Calculated properties

We ran r²SCAN on Tb2SeS2 [Pnma] and found that its bulk elastic modulus is 84 GPa. We ran r²SCAN on Mg2CdS3 [Fdd2] and found that its bulk elastic modulus is 60 GPa. We ran r²SCAN on GeSe [R3m] and found that its bulk elastic modulus is 31 GPa. Experimentally, GeSe (Pnma) has a bulk modulus of 37.9 GPa. We ran r²SCAN on Ag2Se [P212121] and found that its bulk elastic modulus is 65 GPa. We ran r²SCAN on Lu2NS [P63/mmc] and found that its bulk elastic modulus is 139 GPa. When V2CuO6 [P-1] is calculated with r2SCAN+U, the bulk elastic modulus is 39 GPa. When InCd2CuSe4 [Cm] is calculated with r2SCAN+rVV10, the bulk elastic modulus is 56 GPa. When Al2Te3 [Cc] is calculated with r2SCAN+rVV10, the bulk elastic modulus is 30 GPa.